Calculated properties

Formula; Symmetry; Case; Method; Result; measured
chromium monocarbide; Fm-3m; -; r2SCAN-L; V/N 8.9 Å³/atom; -
wolframite-type gallium tantalate; -; +2.4% equibiaxial strain in (001), other strain components zero; GW (G0W0 from HSE06); calculated band gap 5.67 eV; unstrained GaTaO4 (P2/c): band gap = 4.61 eV (powder, diffuse reflectance)
SnCuBa; P-6m2; -; r²SCAN; V/N 30.2 Å³/atom; -
WNbC; P4/nmm; -; r²SCAN; "DOS within ~0.2 eV of EF 0.476 states/eV per atom; Drude ħω_p (rms average over x, y and z) 6.580 eV; Drude plasma frequency for light polarized in the basal plane 6.494 eV; free-carrier plasma energy in the c direction 6.747 eV; ρ × λ (directional average) 8.351 10⁻¹⁶ Ω m²; resistivity–mean free path product in the basal plane 8.800 10⁻¹⁶ Ω m²"; -
ZnLaAsO; R-3m; -; CAM-B3LYP; calculated smallest valence-to-conduction band gap at the same k-point 4.142 eV; ZnLaAsO (tetragonal ZrCuSiAs-type, P4/nmm): band gap = 1.5 eV (quoted from earlier work)
Zn2Si; Fm-3m; -; vdW-DF2; calculated band gap 0.00 eV; -
PbSi3CGe3; Amm2; +2.25% biaxial strain in the (010) plane, other dimensions held; HSE12s; "DOS within ~0.2 eV of EF 0.218 states/eV per atom; strain energy per atom 9.069 meV atom⁻¹; average of the two in-plane principal stresses (tension taken as positive) 3.246 GPa"; -
aluminum nitride; Fm-3m; biaxially strained by +2.4% in the (001) plane; r²SCAN; "min. optical phonon freq. at Γ (imag. as negative) 369.4 cm-1; isotropic average of the lattice thermal conductivity tensor at 300 K 56.91 W/(m·K); lattice thermal conductivity perpendicular to the c axis at 300 K 52.12 W/(m·K); c-axis lattice thermal conductivity at 300 K 66.48 W/(m·K); average lattice thermal conductivity of the isotopically pure crystal at 300 K 56.94 W/(m·K)"; "unstrained AlN (P63mc): thermal conductivity = 285 W/(m K) (300 K), thermal conductivity = 180 W/(m K) (ceramic, sintered); unstrained AlN (hexagonal, P63mc): thermal conductivity = 285 W/(m K)"